Calculated properties

When K2CdSiTe4 [I-42m, tetragonal] (sheared by +2.4% between the [110] and [001] axes) is calculated with r2SCAN meta-GGA, the strain energy is 0.537 meV/atom and the shear stress σ_s is 0.214 GPa.
When YPt6B2 [P6/mmm, hexagonal] is calculated with mBEEF, the electronic density of states near the Fermi level (within about 0.2 eV) is 0.280 states/eV per atom.
When HfNb2Mo [P4/mmm, tetragonal] (sheared by +4.5% between the [001] and [100] axes) is calculated with PET-OMAD-S (machine-learned potential), the strain energy is 4.182 meV/atom and the shear stress σ_s is 1.712 GPa.
We ran MACE-MPA-0 (machine-learned potential) on CsCu4P3 [R-3m, rhombohedral] and found that its volume per atom is 19.2 Å³ per atom.
We ran r2SCAN meta-GGA on Sr2PbGeO4 [Pmm2] and found that its electron effective mass m* is 0.92 m_0.
We ran BEEF-vdW on SbRh3 [Pm-3m, cubic] and found that its electronic density of states near the Fermi level (within about 0.2 eV) is 0.577 states/eV per atom and its average electron speed at the Fermi level is 3.241 10⁵ m/s.
We ran HSE12s on wolframite-type NiMoO4 [P2/c] (-1% biaxial strain in the (010) plane) (remark: not the ground state) and found that its calculated energy gap is 3.80 eV. In experiments on unstrained NiMoO4 (P2/c), the band gap is 1.7 eV (polycrystal, 295 K, optical reflectance edge).
When BaPb3O4 [I4mm, tetragonal] (lattice parameters set to SrPb3O4 values) is calculated with DFT (PBEsol) (remark: doubtful: it relaxed to a cell whose proportions differ from the given one's by over 8%; without LO-TO splitting), the ω_max(Γ) is 458 cm⁻¹.
When Al5PAs2Sb2 [Imm2, orthorhombic] is calculated with r2SCAN meta-GGA, the formation energy per atom is -0.47 eV per atom.
When Ba5Sb2OTe [P4/mmm, tetragonal] is calculated with TASK, the directionally averaged hole effective mass (harmonic mean) is 0.369 m_0.
When BeAg2TiSe4 [I-42m, tetragonal] is calculated with PBEsol+U, the directionally averaged hole effective mass (harmonic mean) is 2.151 m_0.
We ran MACE-MPA-0 (machine-learned potential) on W2Ni [Cmmm, orthorhombic] and found that its formation energy per atom is 0.13 eV per atom.
We ran DFT (PBEsol) on WMoPt2 [Pmmm, orthorhombic] and found that its electronic density of states near the Fermi level (within about 0.2 eV) is 0.779 states/eV per atom, its average electron speed at the Fermi level is 3.775 10⁵ m/s, its modulus of rigidity (Hill average) is 161.8 GPa, its polycrystalline Young's modulus (Hill) is 414.2 GPa, its isotropically averaged Drude plasma energy is 5.817 eV and its directionally averaged resistivity–mean free path product is 8.200 10⁻¹⁶ Ω m².
We ran r2SCAN meta-GGA on 15R-ZnS (-1.5% uniaxial strain parallel to [1-100]) and found that its frequency of the lowest Γ-point optical mode (negative values denote imaginary frequencies) is 48.78 cm⁻¹, its average electronic part of the relative permittivity is 5.397 and its long-wavelength refractive index n_∞ averaged over polarisation directions is 2.323. Measurements on unstrained ZnS (phase not stated) find an electronic permittivity of 5.07 (square of refractive index, labelled sodium D line) and a refractive index of 2.3 (visible spectrum).
We ran MACE-MPA-0 (machine-learned potential) on IrPS [P213, cubic] and found that its formation energy per atom is -0.74 eV per atom.
When RbY2InS4 [P-6m2, hexagonal] (biaxially strained by +1% in the (11-20) plane) is calculated with DFT (PBEsol), the frequency of the lowest Γ-point optical mode (negative values denote imaginary frequencies) is 39.67 cm⁻¹, the average electronic part of the relative permittivity is 6.487 and the long-wavelength refractive index n_∞ averaged over polarisation directions is 2.547.
We ran PET-OMAD-S (machine-learned potential) on W2SeO5 [I4/mmm, tetragonal] and found that its Debye temperature from elastic constants is 492.1 K.
When YIrZn [Cmcm, orthorhombic] is calculated with HSE06 hybrid DFT, the electronic density of states near the Fermi level (within about 0.2 eV) is 0.397 states/eV per atom.
When MgLaCu2 [Fm-3m, cubic] (biaxially strained by +3.6% in the (111) plane) is calculated with r2SCAN meta-GGA (remark: without LO-TO splitting), the ω_max(Γ) is 245 cm⁻¹.
We ran r2SCAN meta-GGA on Sc4Ga3N7 [Immm, orthorhombic] and found that its density ρ is 5.465 g/cc, its avg. NN distance r_NN is 2.149 Å, its lattice parameter along the a axis is 3.098 Å, its b is 4.464 Å, its c lattice constant is 21.40 Å and its average distance from the Ga site to its 6 nearest neighbors is 2.167 Å.
We ran r2SCAN meta-GGA on RbK3SeSO6 [P3m1, trigonal] and found that its formation energy per atom is -1.70 eV per atom.
We ran DFT (PBEsol) on MgCdAs4 [F222, orthorhombic] (1/1 superlattice) and found that its directionally averaged hole effective mass (harmonic mean) is 0.206 m_0, its modulus of rigidity (Hill average) is 17.65 GPa, its polycrystalline Young's modulus (Hill) is 46.58 GPa, its highest Gamma-point phonon wavenumber of the calculated cell is 271.0 cm⁻¹, its VRH Poisson's ratio is 0.320 and its polycrystalline longitudinal sound velocity is 3.652 km s⁻¹.
When W3Si2Ge4 [C2, monoclinic] is calculated with SG4, the volume per atom is 14.4 Å³ per atom.
We ran DFT (PBEsol) on Mg2Cd2Zn2TeSe5 [Pm, monoclinic] and found that its formation energy per atom is -0.72 eV per atom.
When Ba2SrMgS4 [P2/m, monoclinic] is calculated with r2SCAN+SOC, the volume per atom is 27.7 Å³ per atom.
When SrNiAuZn2 [Cmcm, orthorhombic] is calculated with HSE06 hybrid DFT, the volume per atom is 19.9 Å³ per atom.
We ran PBEsol on HSE06 bands + SOC on rutile GeO2 [P42/mnm, tetragonal] and found that its orientation-averaged electron mobility at 300 K is 428.6 cm² V⁻¹ s⁻¹, its μ_e in the basal plane at 300 K is 375.8 cm² V⁻¹ s⁻¹, its μ_n (∥ c, T = 300 K) is 534.3 cm² V⁻¹ s⁻¹, its electron mobility along the stress direction at 300 K is 375.8 cm² V⁻¹ s⁻¹ and its average electron mobility perpendicular to the stress at 300 K is 455.0 cm² V⁻¹ s⁻¹.
When AuPd2In [P4/mmm, tetragonal] is calculated with LAK (remark: doubtful: it includes the strain energy of another functional's geometry), the formation energy per atom is -0.40 eV per atom.
When In3BP4 [P-4m2, tetragonal] is calculated with MACE-MPA-0 (machine-learned potential), the C44 is 34.91 GPa, the VRH Poisson's ratio is 0.335, the Vickers hardness (empirical model) is 4.224 GPa, the polycrystalline longitudinal sound velocity is 5.054 km s⁻¹, the aggregate shear-wave velocity V_S is 2.515 km s⁻¹ and the Debye temperature from elastic constants is 297.7 K.
We ran rMS-RPBEl on Y2Cu2GeSn [P3m1, trigonal] and found that its electronic density of states near the Fermi level (within about 0.2 eV) is 0.176 states/eV per atom.
We ran WC on RhIn2 [I4/mcm, tetragonal] (remark: doubtful) and found that its electronic density of states near the Fermi level (within about 0.2 eV) is 0.530 states/eV per atom.
When rutile FeO2 is calculated with r2SCAN meta-GGA (remark: not the ground state; doubtful), the electronic density of states near the Fermi level (within about 0.4 eV) is 0.760 states/eV per atom and the highest Gamma-point phonon wavenumber of the calculated cell is 800.7 cm⁻¹.